Crystal  Symmetry  Case  Theory  Remark  Result  observed
SiGeO₄  No. 109  -  PBEsol  -  formation energy from the elements -2.24 eV/atom  -
Zn2Ge2P3Sb  C2  -  LDA  -  reciprocal of the direction-averaged inverse hole effective mass 0.142 mₑ  -
Al₂B₂N₂SbAs  No. 8  -  r2SCAN  without LO-TO splitting  highest optical phonon frequency at Γ 815 cm⁻¹  -
Pb4MgS5  R-3m  at 0.5 GPa  HSE06  -  relative volume change -0.799 %  -
GaAlW₂S₈  No. 8  -  HSE06  -  V/N 19.1 A^3/atom  -
zinc-blende mercury telluride  -  biaxial ε_∥ = +1.5%, (110) plane  PBEsol  without LO-TO splitting  highest optical phonon frequency at Γ 106 cm⁻¹  HgTe (zinc blende, F-43m): highest zone-centre phonon = 116 cm⁻¹ (film, 1.5 K, resonant Raman scattering)
Ga₂Al₃P₂Bi₃  No. 160  -  PBEsol  -  calculated energy gap 0.00 eV  -
nickel(II) telluride  No. 63  -  r2SCAN+SOC  -  N(E) within ~0.2 eV of E_F 0.534 states/eV per atom; mean magnitude of the group velocity on the Fermi surface 4.452 10⁵ m/s  -
zinc orthovanadate  No. 2  under an applied pressure of 15 GPa  HSE06  -  V/N 10.2 A^3/atom  -
Cu₃Ni  No. 65  -  r2SCAN  -  resistivity ρ at 300 K 2.9 μΩ-cm  Cu0.75Ni0.25 (alloy, Fm-3m): resistivity = 30.6 μΩ cm (polycrystal, 293 K, annealed, nominal composition)
PdTa₃  No. 223  -  PBEsol  -  V/N 16.9 A^3/atom  -
InAg₂Ti  No. 216  -  LDA  -  N(E) within ~0.2 eV of E_F 0.625 states/eV per atom; mean magnitude of the group velocity on the Fermi surface 3.195 10⁵ m/s  -
ZnCdPt₂  No. 47  -  PBEsol  -  N(E) within ~0.2 eV of E_F 0.226 states/eV per atom; mean magnitude of the group velocity on the Fermi surface 10.22 10⁵ m/s; G_VRH 55.74 GPa; Hill-averaged Young's modulus 151.7 GPa; isotropically averaged Drude plasma energy 6.903 eV; orientationally averaged ρλ figure of merit 11.78 10⁻¹⁶ Ω m²  -
Bi₂Ca₃Ba₃SbH₃  No. 155  -  B1WC  -  calculated energy gap 1.31 eV  -
CuMgBa  No. 129  -  HISS  -  calculated energy gap 0.00 eV  -
KLaTi2O6  C2/m  -  r2SCAN  -  formation energy from the elements -3.25 eV/atom  -
ZrPb2S5Se  P3m1  on the lattice of ZrSn2S5Se  r2SCAN+D3(BJ)  without LO-TO splitting  highest optical phonon frequency at Γ 338 cm⁻¹  -
Ga2SbBi  I-42d  -  r2SCAN  -  bulk modulus K 48 GPa  -
Pt₃Pd₅Si₄  No. 121  -  vdW-DF-cx  doubtful: it includes the strain energy of another functional's geometry  energy of mixing ΔE_mix (reference states: Pt₂Si and Pd₂Si, both in space group I4/mmm) -17.07 meV atom⁻¹  -
Al₂Ca₃As₄  No. 15  biaxial ε_∥ = -1.2%, (010) plane  DSH  -  calculated lowest direct bandgap 1.834 eV  -
AlCuSiSe₄  No. 82  -  HSE12  -  second-order elastic constant C13 33.73 GPa; second-order elastic constant C33 72.04 GPa; second-order elastic constant C44 39.10 GPa; ν (Hill average) 0.230; longitudinal sound speed in the polycrystalline material 4.269 km/s; S-wave velocity of the polycrystalline material 2.529 km/s  -
CoFrF₆  No. 148  -  PBEsol  -  bulk modulus K 10 GPa  -
ZnMgK₂STe₂  No. 8  -  LDA  doubtful: it includes the strain energy of another functional's geometry  formation energy from the elements -0.98 eV/atom  -
BiSbOS2  P4/nmm  +3% biaxial strain in the (001) plane  SevenNet-l3i5+D3(BJ) (machine-learned potential)  -  elastic strain energy 19.06 meV atom⁻¹; mean in-plane stress (negative in compression) 4.859 GPa  -
CdMgSi₂As₄  No. 82  -  PET-MAD-S 1.6+D3(BJ) (machine-learned potential)  -  second-order elastic constant C44 45.63 GPa; ν (Hill average) 0.283; longitudinal sound speed in the polycrystalline material 4.959 km/s; S-wave velocity of the polycrystalline material 2.726 km/s; Debye temperature from elastic constants 316.8 K  -
YKSSe  No. 160  -  HISS  -  lowest Γ-point phonon frequency excluding acoustic modes (imaginary reported as negative) 102.2 cm⁻¹  -
K4Na2PAs  P-6m2  -  PET-MAD-S 1.6 (machine-learned potential)  -  formation energy from the elements -0.47 eV/atom  -
gallium antimonide  No. 205  -  r2SCAN  without LO-TO splitting  highest optical phonon frequency at Γ 205 cm⁻¹  GaSb (zinc blende, F-43m): highest zone-centre phonon = 225.6 cm⁻¹ (Raman scattering)
Zr₂Hf₃Sc  No. 189  -  r2SCAN+SOC  -  V/N 22.9 A^3/atom  -
TaZrLuO₆  No. 102  -  r2SCAN  -  D_calc 7.847 g/cm³; avg. NN distance r_NN 2.027 angstrom; unit cell dimension a 4.869 angstrom; unit-cell edge length c 9.696 angstrom; mean distance d_avg of the 6 nearest atoms from the Lu site 2.208 angstrom  -
BiAlF6  R-3  at 8 GPa  PBEsol  -  V/N 11.8 A^3/atom  -
PtTaZr  No. 129  -  PET-OMat-S (machine-learned potential)  -  G_VRH 40.10 GPa; Hill-averaged Young's modulus 110.4 GPa; second-order elastic constant C11 208.3 GPa; second-order elastic constant C12 139.8 GPa; second-order elastic constant C13 134.6 GPa; second-order elastic constant C33 149.4 GPa  -